1. Ru2Co4NiPt [P2/m], +3% biaxial strain in the (010) plane: DFT-LDA calculated band gap 0.00 eV
2. rhombohedral Al₂AsSb [#160]: optB88-vdW V/N 26.9 Å3/atom
3. trigonal Mo₂S₃Se [#156], +3.6% [112̄0]/[0001] shear strain: PBE+D3(BJ) mh* (harmonic average over directions) 0.782 m_e, strain energy 1.507 meV/atom, stress in shear 0.717 GPa
4. KH2PO3S [Cm]: PET-OMat-S+D3(BJ) (machine-learned potential) V/N 14.1 Å3/atom; vs experiment: volume 14.40 Å³/atom (293 K, diffraction)